Simulation summary

t-lanthanum niobate by WC → mean atomic volume 13.9 Å3/atom; vs experiment: LaNbO4 (C2/c): volume 13.95 Å³/atom (diffraction)
tetragonal CuInGa4Te8 [P-42m, #111] by SG4 → mean atomic volume 29.7 Å3/atom
orthorhombic La2PdSi3 [Pmm2, #25], +3% (001) biaxial strain by optB88-vdW → electronic density of states near the Fermi level (within about 0.2 eV) 0.462 states/eV per atom
cubic CuPd2In [Fm-3m, #225], in the unit cell of HfPd2In by HSE → electronic density of states near the Fermi level (within about 0.2 eV) 0.353 states/eV per atom, Fermi velocity averaged over the Fermi surface 9.571 10⁵ m/s
CaF2-type nickel disilicide, +3.6% (111) biaxial strain by HSE (remark: without LO-TO splitting) → top zone-centre optical mode 334 cm⁻¹
tetragonal ScGaAlN3 [I4mm, #107], -0.8% uniaxial strain parallel to [001] by r²SCAN → mean atomic volume 9.8 Å3/atom
orthorhombic Nb6WAl [Cmmm, #65] by r2SCAN+SOC → electronic density of states near the Fermi level (within about 0.2 eV) 0.762 states/eV per atom
tetragonal Ti2TaMo3 [P4mm, #99] by PET-OMat-S (machine-learned potential) → GH 23.65 GPa, Hill-averaged Young's modulus 67.85 GPa, C11 271.3 GPa, C12 123.3 GPa, C13 129.8 GPa, C33 247.7 GPa
CsK3H4 [I4/mmm], +2.4% biaxial strain in the (001) plane, other dimensions held by GGA-PBEsol → low-frequency dielectric constant 15.7
C [Fd-3m], +2.4% uniaxial strain along [111], other dimensions held by DFT-LDA → low-frequency dielectric constant 5.8; vs experiment: C (diamond, Fd-3m): static permittivity 5.5 (undoped)
Sr2TiRuO6 [I4/m] by r²SCAN → magnetic moment 0.20 μB/atom
tetragonal Mn2InGe [P4/mmm, #123] by WC → magnetic moment 0.94 μB/atom